DFT results

Calculations on intermetallic Fe2Ni5 (space group No. 12) (+4.5% (001) biaxial strain) with revPBE yield a DOS within ~0.2 eV of E_F of 1.087 states/eV per atom, a spin polarisation near the Fermi level of -69.12 % and a largest local magnetic moment (spin contribution) of 2.783 Bohr magnetons. Calculations on GaBP2 (space group R3m) with DFT-PBE yield a lowest optical phonon frequency at Γ (imaginary shown as negative) of 127.7 cm-1. With revPBE, we obtain for Fe4CoNi3 (space group P4mm) (+2.4% biaxial strain in the (100) plane, other dimensions held) a magnetization M of 1.75 Bohr magnetons per atom. With PET-OMAD-S (machine-learned potential), we obtain for Li2TaNbO6 (space group R3) (-1% uniaxial strain along [0001]) a strain energy of 0.654 meV atom⁻¹ and a uniaxial stress (tension positive) of -1.995 GPa. With EAM (force field), we obtain for face-centered cubic titanium a speed of sound (longitudinal, polycrystalline) of 5.696 km s⁻¹, a polycrystalline transverse sound velocity of 2.770 km s⁻¹ and a Θ_D (elastic) of 354.0 K. In the lab, Ti (P63/mmc) shows a longitudinal speed of sound of 6130 m/s (293 K) and a transverse speed of sound of 3.12 km/s (commercially pure). In the lab, Ti (α, A3, P63/mmc) shows a Debye temperature of 415 K. With HSE06@PBE, we obtain for Ga3AlN4 (gallium aluminum nitride) (space group No. 38) (-1% axial strain in the [010] direction) a computed smallest valence-to-conduction band gap at the same k-point of 3.574 eV. When Ga3AlN4 (alloy, P63mc) is measured, the band gap is 3.95 eV (film, 106 nm, 300 K, spectroscopic ellipsometry). Calculations on TaSiC2 (space group P3m1) (+1% biaxial strain in the (10-10) plane, other dimensions held) with DFT-PBE yield a DOS within ~0.4 eV of E_F of 0.328 states/eV per atom, a strain energy of 3.236 meV atom⁻¹ and an average in-plane stress (tensile positive) of 4.733 GPa. Calculations on BaSrO2 (barium strontium oxide) (space group No. 166) (-3% (0001) biaxial strain) with DFT-PBE (remark: doubtful) yield a static k value of 29.2. Calculations on ZnCdCu2F8 (zinc cadmium copper fluoride) (space group No. 66) with PBE+U (remark: doubtful: it includes the strain energy of another functional's geometry) yield an energy relative to the I422 ordering of -2.685 meV atom⁻¹. With PET-OMat-S (machine-learned potential), we obtain for intermetallic Be12Ta (space group No. 139) a compression modulus of 136 GPa. Calculations on LiNbO2S (space group No. 9) with RPBE (remark: doubtful: it includes the strain energy of another functional's geometry) yield a formation energy per atom of -1.80 eV atom⁻¹. With DFT-PBEsol, we obtain for cubic perovskite SrNbO3 (space group No. 221) (+2.4% axial strain in the [111] direction) a volume per atom of 13.1 Å³/atom. In experiments on unstrained SrNbO3 (Pnma), the volume is 13.07 Å³/atom (diffraction). Calculations on TiSiC2 (space group P63mc) (+1.5% biaxial strain in the (0001) plane) with DFT-PBEsol yield a CBM effective mass of 0.39 m_0. Calculations on LiBS2 (space group R3m) (on the lattice of LiBSe2) with DFT-PBE yield a lowest optical phonon frequency at Γ (imaginary shown as negative) of -125.4 cm-1. With DFT-PBE, we obtain for Zr2TiMoSi8 (zirconium titanium molybdenum silicide) (space group No. 3) a DOS within ~0.4 eV of E_F of 0.291 states/eV per atom. Calculations on In2Ga2As3F3 (space group No. 146) (in the unit cell of In2Ga2P3F3) with DFT-PBE yield a DOS within ~0.2 eV of E_F of 0.200 states/eV per atom. With DFT-PBE, we obtain for anatase-type ZrO2 (space group I41/amd) (-1% biaxial strain in the (110) plane) (remark: doubtful) a hole effective mass (harmonic mean over directions) of 1.163 m_0. Calculations on MgZnO2 (magnesium zinc oxide) (space group No. 115) with PBE+U yield a volume per atom of 11.9 Å³/atom. With PET-OMat-S (machine-learned potential), we obtain for intermetallic NbMoAl10 (space group No. 149) a G_Hill of 90.23 GPa, an aggregate Young's modulus Y (VRH) of 212.8 GPa, a C11 of 211.7 GPa, a C12 of 47.41 GPa, a C13 of 62.42 GPa and a C33 of 228.5 GPa. Calculations on AgCo2Ni (space group P4mm) with DFT-PBE yield a DOS within ~0.2 eV of E_F of 1.043 states/eV per atom, an average Fermi velocity of 2.853 10⁵ m/s, a spin polarisation near the Fermi level of -66.47 %, a largest local magnetic moment (spin contribution) of 1.705 Bohr magnetons, a Drude plasma energy ħω_p averaged over directions of 5.963 eV and an ω_p (basal plane) of 6.272 eV. With DFT-PBEsol, we obtain for W3MoO12 (tungsten molybdenum oxide) (space group No. 75) (-2.4% (100) biaxial strain) (remark: doubtful) a hole effective mass (harmonic mean over directions) of 1.774 m_0. With PW91, we obtain for LaMnPb2 (space group I4/mmm) (remark: not the ground state) a magnetization M of 0.97 Bohr magnetons per atom. With MS2, we obtain for SiGe7 (space group No. 215) (-1% (001) biaxial strain) a strain energy of 2.199 meV atom⁻¹ and an average in-plane stress (tensile positive) of -1.492 GPa. Calculations on NbAlC2 (niobium aluminum carbide) (space group No. 156) with PBEsol+SOC (remark: doubtful: it includes the strain energy of another functional's geometry) yield a formation energy per atom of 0.04 eV atom⁻¹. With DFT-PBEsol, we obtain for Sb3B5N8 (space group No. 156) a DOS within ~0.4 eV of E_F of 0.090 states/eV per atom. With DFT-PBEsol, we obtain for Zn6WTeN8 (space group No. 6) (-1.2% axial strain in the [001] direction) a unit-cell parameter a of 5.355 angstrom, a b-axis lattice constant of 6.558 angstrom, a lattice parameter c of 5.582 angstrom, a calculated density of 6.910 g/cm^3, an average nearest-neighbor distance of 1.954 angstrom and a min. N–1NN distance of 1.870 angstrom. With WC, we obtain for CoPtAl (space group P3m1) (on the lattice of CoPtNi) a DOS within ~0.2 eV of E_F of 0.686 states/eV per atom and an average Fermi velocity of 4.051 10⁵ m/s. With AM05, we obtain for L12 Cu3Ag (space group Pm-3m) (-2% biaxial strain in the (001) plane) a DOS within ~0.2 eV of E_F of 0.270 states/eV per atom, a strain energy of 5.006 meV atom⁻¹ and an average in-plane stress (tensile positive) of -2.990 GPa. Calculations on intermetallic FePt2Ni (space group No. 10) with SCAN yield a magnetization M of 1.15 Bohr magnetons per atom. With RPBE+D3, we obtain for cubic LAO (space group No. 221) (+1% (111) biaxial strain) a strain energy of 2.675 meV atom⁻¹ and an average in-plane stress (tensile positive) of 4.125 GPa. Calculations on Lu2SiGe (space group No. 31) with DFT (LDA) yield a formation energy per atom of -0.89 eV atom⁻¹. Calculations on zincblende zinc oxide (-1.5% (110) biaxial strain) with DFT-PBEsol yield a computed smallest valence-to-conduction band gap at the same k-point of 0.570 eV. When unstrained ZnO (zinc blende, F-43m) is measured, the band gap is 3.27 eV.